DFT results

Within rev-vdW-DF2, Re2C (P63/mmc) is found to have a shear modulus of a randomly oriented polycrystal of 270 GPa, an isotropic modulus of elasticity E of 665 GPa, a polycrystalline Poisson's ratio ν of 0.231, a stiffness matrix element C11 of 736 GPa, a stiffness matrix element C12 of 229 GPa and a stiffness matrix element C13 of 209 GPa.

monoclinic cerium orthophosphate (P2_1/c) was studied in HSEsol, where its shear modulus of a randomly oriented polycrystal equals 58.6 GPa, its isotropic modulus of elasticity E equals 152 GPa, its polycrystalline Poisson's ratio ν equals 0.296, its stiffness matrix element C11 equals 271 GPa, its stiffness matrix element C12 equals 76.4 GPa and its stiffness matrix element C13 equals 74.8 GPa. In the lab, CePO4 (P21/c) shows a shear modulus of 58 GPa (polycrystal) and a Young's modulus of 150 GPa (polycrystal).

dioptase (CuSiO3·H2O) was studied in r2SCAN+D4, where its shear modulus of a randomly oriented polycrystal equals 43.8 GPa, its isotropic modulus of elasticity E equals 115 GPa, its polycrystalline Poisson's ratio ν equals 0.309, its stiffness matrix element C11 equals 160 GPa, its stiffness matrix element C12 equals 75.1 GPa and its stiffness matrix element C13 equals 63.3 GPa.

C49 zirconium disilicide was studied in r2SCAN+rVV10, where its shear modulus of a randomly oriented polycrystal equals 103 GPa, its isotropic modulus of elasticity E equals 245 GPa, its polycrystalline Poisson's ratio ν equals 0.193, its stiffness matrix element C11 equals 253 GPa, its stiffness matrix element C12 equals 79.3 GPa and its stiffness matrix element C13 equals 89.7 GPa. In the lab, ZrSi2 (Cmcm) shows a Young's modulus of 268 GPa (293 K) and a Poisson's ratio of 0.22.

Within vdW-DF3-opt2, V2GeC MAX phase is found to have a shear modulus of a randomly oriented polycrystal of 105 GPa, an isotropic modulus of elasticity E of 266 GPa, a polycrystalline Poisson's ratio ν of 0.265, a stiffness matrix element C11 of 297 GPa, a stiffness matrix element C12 of 128 GPa and a stiffness matrix element C13 of 139 GPa.

Within revPBE, body-centered tetragonal niobium(IV) oxide (I4_1/a) is found to have a shear modulus of a randomly oriented polycrystal of 78.6 GPa, an isotropic modulus of elasticity E of 208 GPa, a polycrystalline Poisson's ratio ν of 0.323, a stiffness matrix element C11 of 308 GPa, a stiffness matrix element C12 of 125 GPa and a stiffness matrix element C13 of 143 GPa. As measured, it has a shear modulus of 97.7 GPa (tetragonal, 298 K, Hill average from single-crystal constants, ultrasonic pulse), a Poisson's ratio of 0.318 (tetragonal, 298 K, Hill average from single-crystal constants, ultrasonic pulse), a C11 of 433 GPa (low-temperature phase (distorted rutile), single crystal, low temperature), a C12 of 93 GPa (single crystal, 293 K) and a C13 of 171 GPa (low-temperature phase (distorted rutile), at low temperature).

zinc-blende aluminium antimonide was studied in BLYP, where its shear modulus of a randomly oriented polycrystal equals 29.3 GPa, its isotropic modulus of elasticity E equals 71.4 GPa, its polycrystalline Poisson's ratio ν equals 0.219, its stiffness matrix element C11 equals 70.6 GPa, its stiffness matrix element C12 equals 28.3 GPa and its stiffness matrix element C13 equals 28.3 GPa. Measurements on it find a shear modulus of 31.1 GPa (zincblende, isotropic polycrystal average), a Young's modulus of 79.4 GPa (zincblende, isotropic polycrystal average), a Poisson's ratio of 0.33 (zincblende), a C11 of 89.4 GPa (300 K) and a C12 of 43.4 GPa (single crystal, 300 K).

cubic cerium(IV) oxide was studied in MS2, where its shear modulus of a randomly oriented polycrystal equals 79.0 GPa, its isotropic modulus of elasticity E equals 209 GPa, its polycrystalline Poisson's ratio ν equals 0.320, its stiffness matrix element C11 equals 363 GPa, its stiffness matrix element C12 equals 107 GPa and its stiffness matrix element C13 equals 107 GPa. Experimentally, it has a shear modulus of 82.7 GPa (cubic fluorite, ceramic, ultrasonic shear sound speed and XRD density), a Young's modulus of 200 GPa (ceramic, 297 K), a Poisson's ratio of 0.311 (cubic), a C11 of 403 GPa (Brillouin scattering) and a C12 of 105 GPa (fluorite, single crystal, 298 K).

Within r2SCAN+D4, strontianite (strontium carbonate) (Pnma) is found to have a shear modulus of a randomly oriented polycrystal of 33.8 GPa, an isotropic modulus of elasticity E of 86.7 GPa, a polycrystalline Poisson's ratio ν of 0.284, a stiffness matrix element C11 of 78.5 GPa, a stiffness matrix element C12 of 35.6 GPa and a stiffness matrix element C13 of 47.0 GPa. Measurements on it find a shear modulus of 32 GPa (strontianite (aragonite type), single crystal, 298 K, aggregate from single-crystal stiffnesses, Brillouin spectroscopy).

Within optB88-vdW, hexagonal AlTi4N3 (P6_3/mmc) is found to have a shear modulus of a randomly oriented polycrystal of 151 GPa, an isotropic modulus of elasticity E of 362 GPa, a polycrystalline Poisson's ratio ν of 0.199, a stiffness matrix element C11 of 406 GPa, a stiffness matrix element C12 of 103 GPa and a stiffness matrix element C13 of 105 GPa. In the lab, AlTi4N3 (P63/mmc) shows a shear modulus of 127 GPa (polycrystal, under 1 vol% TiN), a Young's modulus of 310 GPa (polycrystal, less than 1 vol% TiN) and a Poisson's ratio of 0.22.

Within r2SCAN+D4, B1 potassium fluoride is found to have a shear modulus of a randomly oriented polycrystal of 18.4 GPa, an isotropic modulus of elasticity E of 47.2 GPa, a polycrystalline Poisson's ratio ν of 0.283, a stiffness matrix element C11 of 79.8 GPa, a stiffness matrix element C12 of 14.3 GPa and a stiffness matrix element C13 of 14.3 GPa. Experimentally, KF (Fm-3m) has a shear modulus of 16.7 GPa (isotropic average of measured elastic constants), a Young's modulus of 42.58 GPa (NaCl structure, polycrystal, 298 K, Voigt-Reuss-Hill average of single-crystal constants, from single-crystal elastic constants), a Poisson's ratio of 0.275 (rock salt, 295 K, Hill average of single-crystal constants, ultrasonic pulse), a C11 of 64.9 GPa (cubic, single crystal, 295 K) and a C12 of 15.2 GPa (single crystal, 300 K).

epsilon-cobalt monosilicide was studied in LDA, where its shear modulus of a randomly oriented polycrystal equals 133 GPa, its isotropic modulus of elasticity E equals 341 GPa, its polycrystalline Poisson's ratio ν equals 0.278, its stiffness matrix element C11 equals 427 GPa, its stiffness matrix element C12 equals 170 GPa and its stiffness matrix element C13 equals 170 GPa. As measured, it has a C11 of 354.3 GPa (single crystal, 6.5 K, sound velocities) and a C12 of 131.3 GPa (single crystal, 300 K).

hcp terbium metal was studied in RPBE, where its shear modulus of a randomly oriented polycrystal equals 23.6 GPa, its isotropic modulus of elasticity E equals 58.1 GPa, its polycrystalline Poisson's ratio ν equals 0.234, its stiffness matrix element C11 equals 65.2 GPa, its stiffness matrix element C12 equals 18.4 GPa and its stiffness matrix element C13 equals 21.4 GPa. Experiment gives Tb (P63/mmc) a shear modulus of 22.8 GPa (hcp), a Young's modulus of 58 GPa, a Poisson's ratio of 0.261 (α, 298 K), a C11 of 69.2 GPa (single crystal), a C12 of 24.98 GPa (α, close-packed hexagonal, single crystal, 300 K) and a C13 of 21.8 GPa (single crystal).

Within LDA, delafossite silver gallate (R-3m) is found to have a shear modulus of a randomly oriented polycrystal of 54.5 GPa, an isotropic modulus of elasticity E of 148 GPa, a polycrystalline Poisson's ratio ν of 0.358, a stiffness matrix element C11 of 269 GPa, a stiffness matrix element C12 of 99.9 GPa and a stiffness matrix element C13 of 97.2 GPa.

monoclinic Mg7Si4O14(OH)2 (C2) was studied in r2SCAN, where its shear modulus of a randomly oriented polycrystal equals 98.2 GPa and its isotropic modulus of elasticity E equals 242 GPa.

MoB-type tungsten monoboride was studied in HSEsol, where its shear modulus of a randomly oriented polycrystal equals 241 GPa, its isotropic modulus of elasticity E equals 597 GPa, its polycrystalline Poisson's ratio ν equals 0.242, its stiffness matrix element C11 equals 645 GPa, its stiffness matrix element C12 equals 252 GPa and its stiffness matrix element C13 equals 251 GPa. When WB (β, orthorhombic Bf CrB-type, Cmcm) is measured, the Young's modulus is 608 GPa.